Calculated properties

We ran r2SCAN+rVV10 on HgNbHS₂ in #187 and found that its G-modulus is 22 GPa and its Young modulus is 56 GPa. We ran r2SCAN+rVV10 on HgPo in #58 and found that its mean atomic volume is 35.5 Å^3/atom. In the lab, HgPo (Fm-3m) shows a volume of 30.52 Å³/atom (diffraction). When Cr3Rh2O12 in R-3 is calculated with r2SCAN+U, the formation enthalpy is -1.43 eV atom⁻¹. When Ti₂TaN₃ in #194 is calculated with r²SCAN, the formation enthalpy is -1.73 eV atom⁻¹. We ran r²SCAN on the (001) surface of ZnSb2 in I41/amd and found that its E_vac − E_F is 3.97 eV. When ThTi₃O₈ in #13 is calculated with HSE06, the mean atomic volume is 11.4 Å^3/atom. We ran vdW-DF-cx on WMoS8 in Amm2 and found that its formation enthalpy is -0.53 eV atom⁻¹. When Zr₂PTe₂ in #166 is calculated with r2SCAN+D4, the mean atomic volume is 25.4 Å^3/atom.